Compound  Space group  System  lab value  Theory  Remark  Calculated band gap [eV]
TaSbS5  I4mm  -  -  MS2  -  0.00
1T-HfS2  -  -  band gap 2.0 eV (indirect)  r2SCAN+rVV10  -  1.35
α-Mg3Sb2  -  (0001) plane strained biaxially by -1.5%  unstrained Mg3Sb2 (P-3m1): band gap 0.82 eV (0 K)  GLLB-SC  -  1.08
Mo4S7Se  No. 6  (001) plane strained biaxially by -3%  -  PBE  -  0.82
yttrium scandium nitride (YSc5N6)  No. 47  (001) plane strained biaxially by -3%  -  PBEsol  -  0.00
SrTaNO2  Pmm2  -  SrTaNO2 (perovskite, I4/mcm): optical gap 2.2 eV (diffuse reflectance)  HSE06+D3(BJ)  doubtful: the step to a band edge, which was taken from another method's bands, may not hold here  1.91
Ni2SiGe  Pmc21  -  -  PBEsol  -  0.00
zinc-blende BP  F-43m  -  band gap 2.0 eV (300 K)  HSEsol  -  1.90